{"formula": "La4LuZr3Bi2Sb2", "sg": "C2", "xc": "HSE12s", "electronic density of states near the Fermi level (within about 0.4 eV) [states/eV per atom]": 1.079}
{"formula": "Heusler FeCo2Ge", "sg": "Fm-3m", "case": "-3% biaxial strain in the (110) plane, other dimensions held", "xc": "DFT (r2SCAN)", "magnetization M [μB per atom]": 1.50, "measured": "unstrained FeCo2Ge (Fm-3m): saturation moment per atom 1.42 μB (polycrystal, saturation magnetisation at 5 K)"}
{"formula": "tetragonal In₃AuPd₁₂", "sg": "P4/mmm", "xc": "DFT-PBEsol", "electronic density of states near the Fermi level (within about 0.4 eV) [states/eV per atom]": 0.778}
{"formula": "tetragonal In₄BP₅", "sg": "I-4m2", "xc": "GFN1-xTB (tight binding)", "remark": "without LO-TO splitting", "highest phonon wavenumber at q = 0 (without LO–TO splitting) [1/cm]": 563}
{"formula": "monoclinic Bi₂TeSeS", "sg": "C2/m", "xc": "DFT (LDA)", "remark": "doubtful: it includes the strain energy of another functional's geometry", "formation energy [eV per atom]": -0.34}
{"formula": "orthorhombic Bi₂Fr₉Sb", "sg": "Immm", "xc": "DFT (r2SCAN)", "cell volume per atom [Å^3/atom]": 54.4}
{"formula": "monoclinic TiBaS₄", "sg": "C2/c", "xc": "DFT-PBEsol", "remark": "doubtful", "hole eff. mass (directional harmonic avg.) [m0]": 1.048}
{"formula": "rhombohedral RuKS₃", "sg": "R-3m", "xc": "DFT-PBEsol", "cell volume per atom [Å^3/atom]": 22.1}
{"formula": "triclinic C₄H₂₀Cl₆Ir₂O₆", "sg": "P-1", "case": "+1.6% biaxial strain in the (001) plane, other dimensions held", "xc": "rVV10", "strain energy E_s [meV atom⁻¹]": 0.717, "average in-plane stress (tensile positive) [GPa]": 0.607}
{"formula": "Ca2AlTaO6", "sg": "Fm-3m", "case": "on the lattice of Sr2AlTaO6", "xc": "DFT-PBEsol", "calculated energy band gap [eV]": 3.49}
{"formula": "monoclinic C₄H₇I₂NS₂", "sg": "Cc", "case": "at 5 GPa", "xc": "HISS", "remark": "doubtful", "average electron effective mass [m0]": 4.38}
{"formula": "monoclinic InHgAs", "sg": "C2/m", "xc": "DFT (LDA)", "electronic density of states near the Fermi level (within about 0.2 eV) [states/eV per atom]": 0.336}
{"formula": "Ag3TlHfS4", "sg": "P-43m", "xc": "DFT (r2SCAN)", "average electron effective mass [m0]": 0.54}
{"formula": "monoclinic C₂H₈IN", "sg": "C2/m", "xc": "DD-r2SCANH", "calculated direct band gap [eV]": 7.307}
{"formula": "tetragonal Mn₂ScGe₄", "sg": "I4/mmm", "xc": "PBEsol+DMFT", "maximum dynamically screened moment of a d shell in the paramagnetic state [Bohr magnetons]": 3.006, "maximum equal-time d-shell moment [Bohr magnetons]": 3.284}
{"formula": "trigonal InSbSSe₂", "sg": "P3m1", "case": "+1% uniaxial strain along [11-20], other dimensions held", "xc": "r2SCAN+rVV10", "calculated direct band gap [eV]": 0.664}
{"formula": "tetragonal ZnCuBaGe₂", "sg": "I-4m2", "xc": "HSE12", "electronic density of states near the Fermi level (within about 0.2 eV) [states/eV per atom]": 0.219, "G_H [GPa]": 47.60, "Young's modulus (Voigt–Reuss–Hill average) [GPa]": 114.3, "C11 [GPa]": 120.9, "C12 [GPa]": 32.42, "C13 [GPa]": 39.34}
{"formula": "Ga3AlTeSe3", "sg": "P3m1", "case": "at 2 GPa", "xc": "DFT (r2SCAN)", "calculated energy band gap [eV]": 0.85}
{"formula": "Mg4Zn4Se7Te", "sg": "P3m1", "xc": "PET-OMat-S (machine-learned potential)", "cell volume per atom [Å^3/atom]": 26.1}
{"formula": "cubic Cu₄CoNb", "sg": "F-43m", "xc": "hybrid DFT (HSE06)", "formation energy [eV per atom]": 0.30}
{"formula": "hexagonal FeLuSi", "sg": "P-62m", "xc": "DFT-PBEsol", "electronic density of states near the Fermi level (within about 0.2 eV) [states/eV per atom]": 1.100, "spin polarization near the Fermi level [%]": -55.33, "G_H [GPa]": 58.37, "Young's modulus (Voigt–Reuss–Hill average) [GPa]": 147.5, "largest on-site spin moment [Bohr magnetons]": 1.707, "energy per atom referenced to the Pnma structure [meV atom⁻¹]": 106.6}
{"formula": "rhombohedral WY₆S₁₂", "sg": "R-3", "case": "-1.6% biaxial strain in the (0001) plane", "xc": "GLLB-SC", "average electron effective mass [m0]": 0.88}
{"formula": "SrBi2O4", "sg": "C2/m", "xc": "GW (G₀W₀@r2SCAN)", "calculated energy band gap [eV]": 3.75}
{"formula": "hexagonal Fe₅Si", "sg": "P-62m", "case": "-0.5% biaxial strain in the (0001) plane", "xc": "DFT-PBEsol", "cell volume per atom [Å^3/atom]": 10.1}
{"formula": "Hf5ZrMnCd5", "sg": "Imm2", "xc": "DFT (r2SCAN)", "cell volume per atom [Å^3/atom]": 20.1}
{"formula": "cubic Ru₇Nb", "sg": "Fm-3m", "xc": "PET-OMat-S (machine-learned potential)", "bulk modulus B_0 [GPa]": 275}
{"formula": "MoCo2Ti", "sg": "I4/mmm", "case": "at 10 GPa", "xc": "DFT (r2SCAN)", "cell volume per atom [Å^3/atom]": 12.2}
{"formula": "triclinic GaAlCs₂C₄O₁₂", "sg": "P-1", "case": "+2% uniaxial strain along [100]", "xc": "mBJ", "energy at which optical absorption first reaches 10 per micrometre [eV]": 7.304, "reflectance (589 nm) [%]": 4.684, "refractive index at a wavelength of 589 nm": 1.552, "k at 589 nm": 0.000, "refractive index at a wavelength of 193 nm": 1.749, "k at 193 nm": 0.003}
{"formula": "trigonal Mo₃HfSe₂Te₆", "sg": "P3m1", "case": "+2.4% uniaxial strain along [0001], other dimensions held", "xc": "rev-vdW-DF2", "electronic density of states near the Fermi level (within about 0.4 eV) [states/eV per atom]": 0.289}
{"formula": "Lu3PdNi2", "sg": "P4/mmm", "xc": "AM05", "electronic density of states near the Fermi level (within about 0.2 eV) [states/eV per atom]": 0.607}
{"formula": "Cd3Y2O6", "sg": "R3m", "xc": "MACE-MPA-0 (machine-learned potential)", "bulk modulus B_0 [GPa]": 105}
{"formula": "orthorhombic V₂NbGe₆", "sg": "C222", "case": "-1.5% biaxial strain in the (010) plane", "xc": "DFT (r2SCAN)", "cell parameter a [Å]": 4.799, "cell length b [Å]": 8.444, "c [Å]": 6.532, "mass per unit volume [g/cc]": 7.912, "average nearest-neighbor distance [Å]": 2.567, "shortest V–neighbor distance in the first coordination shell [Å]": 2.552}